Calculated properties

AsLa$_2$Pd$_2$Si (space group P$\bar{6}$m2)
functional: r2SCAN meta-GGA
density: 7.282 g/cc
average nearest-neighbor distance: 2.750 Å
lattice constant a: 4.325 Å
c lattice constant: 8.356 Å
average Si-site bond length (3 nearest neighbors): 2.497 Å

Ba$_2$O$_4$Ta (space group I4/mmm), under 6 GPa pressure
functional: HSE06 hybrid DFT
volume: 15.2 Å^3/atom

Al$_2$CaLa (space group Fm$\bar{3}$m)
functional: GGA-PBEsol
remark: doubtful: two programs disagree under PBEsol
electron-phonon mass enhancement parameter λ: 0.733

BaCuZnAl (space group R3m)
functional: GGA-PBEsol
ρ(300 K): 28.2 μΩ·cm

CdCu$_2$O$_4$Zn (space group P$\bar{4}$2m)
functional: MACE-MPA-0 (machine-learned potential)
Debye temperature from elastic constants: 308.4 K

Al7N2P4As (space group R3m)
functional: HISS
calculated energy gap: 0.89 eV

K$_2$Se$_4$TaTl (space group I$\bar{4}$2m)
functional: DFT-LDA
volume: 28.7 Å^3/atom

CaO$_3$Sn (space group R$\bar{3}$), (0001) biaxial strain, ε = +2%
functional: DFT-LDA
strain-induced change in total energy: 9.809 meV per atom
average in-plane stress (σ$_{xx}$ + σ$_{yy}$)/2 (tensile > 0): 5.914 GPa

Cd$_4$SSe$_2$Te (space group R3m)
functional: optB88-vdW
remark: doubtful: it includes the strain energy of another functional's geometry
enthalpy of formation: -0.50 eV atom⁻¹

GaInO$_3$ II, (11$\bar{2}$0) biaxial strain, ε = -0.8%
functional: r2SCAN meta-GGA
volume: 11.5 Å^3/atom
experimental value: unstrained GaInO3 (P63/mmc): volume 11.42 Å³/atom (diffraction)

BaF$_4$Sn (space group Amm2), at the lattice parameters of BaGeF$_4$
functional: r2SCAN meta-GGA
static dielectric constant κ: 9.2

Al$_3$LaNi (space group I4mm)
functional: r2SCAN meta-GGA
out-of-plane (c-axis) ρλ product: 14.46 10⁻¹⁶ Ω m²

Au$_2$CuIn$_2$Sb (space group P$\bar{4}$m2)
functional: r2SCAN-L
volume: 23.0 Å^3/atom

CaIn2Zn3 (space group P4/mmm)
functional: GGA-PBEsol
remark: doubtful
near-Fermi-level density of states (DOS, window half-width ≈ 0.4 eV): 0.362 states/eV per atom

CaO$_3$Zr (space group R$\bar{3}$c), at the lattice parameters of SrZrO$_3$
functional: HSE06 hybrid DFT
calculated direct band gap: 5.245 eV

Cs2PtS2 (space group Immm)
functional: DFT-LDA
enthalpy of formation: -1.09 eV atom⁻¹

HfNi$_2$Si$_2$ (space group I4/mmm), +2% [001] uniaxial strain
functional: r2SCAN meta-GGA
near-Fermi-level density of states (DOS, window half-width ≈ 0.2 eV): 0.543 states/eV per atom
direction-averaged Drude plasma frequency: 5.390 eV
ab-plane unscreened plasma frequency: 4.625 eV
c-axis Drude plasma frequency: 6.660 eV
directionally averaged resistivity–mean free path product: 9.779 10⁻¹⁶ Ω m²
basal-plane ρλ: 12.04 10⁻¹⁶ Ω m²

Cs$_4$HITe (space group I4mm)
functional: r2SCAN meta-GGA
effective mass of electrons: 0.41 m_e

Cd$_2$S$_3$SeZn$_2$ (space group Pm)
functional: r2SCAN meta-GGA
calculated energy gap: 1.80 eV

H$_6$NaOsY (space group F$\bar{4}$3m), under 8 GPa pressure
functional: PET-OMat-S (machine-learned potential)
volume: 8.9 Å^3/atom

ilmenite-type NiO$_3$Ti
functional: r2SCAN+rVV10
remark: not the ground state
calculated energy gap: 2.14 eV

BIn$_4$N$_4$Sb (space group R3m), under 3 GPa pressure
functional: r2SCAN meta-GGA
volume: 16.1 Å^3/atom

ordered Hf$_{0.2}$Ti$_{0.8}$S$_2$ (space group C2/m)
functional: r2SCAN+rVV10
remark: without LO-TO splitting
highest optical phonon frequency at Γ: 375 cm-1

In3Al2N2P3 (space group R3m), +1.2% uniaxial strain along [1-100]
functional: GGA-PBEsol
volume: 19.2 Å^3/atom

ordered Mg$_{0.75}$Zn$_{0.25}$O (space group Pmmm), (001) biaxial strain, ε = +2.4%
functional: r2SCAN meta-GGA
strain-induced change in total energy: 12.15 meV per atom
average in-plane stress (σ$_{xx}$ + σ$_{yy}$)/2 (tensile > 0): 8.637 GPa

Mo4InB2P (space group P-6m2)
functional: MACE-MPA-0 (machine-learned potential)
enthalpy of formation: -0.28 eV atom⁻¹

S$_2$Se$_4$Sn$_2$V (space group P3m1), at the lattice parameters of TaSn$_2$S$_2$Se$_4$
functional: HSE06 hybrid DFT
magnetic moment: 0.11 μB/atom

O$_4$Sr$_3$Zn (space group Cmmm)
functional: DFT-LDA
enthalpy of formation: -2.60 eV atom⁻¹

HfRh2Zn (space group Pmmm)
functional: GGA-PBEsol
remark: without LO-TO splitting
highest optical phonon frequency at Γ: 209 cm-1

GeTiV (space group I4/mmm)
functional: HSE12+SOC
calculated energy gap: 0.00 eV

LiSi (space group P3m1)
functional: HSE06+D3(BJ)
remark: doubtful: it includes the strain energy of another functional's geometry
enthalpy of formation: -0.12 eV atom⁻¹
experimental value: LiSi (I41/a): formation enthalpy -0.1897 eV/atom (powder, 298 K)

TaInO2 (space group R-3m)
functional: GGA-PBEsol
enthalpy of formation: -1.73 eV atom⁻¹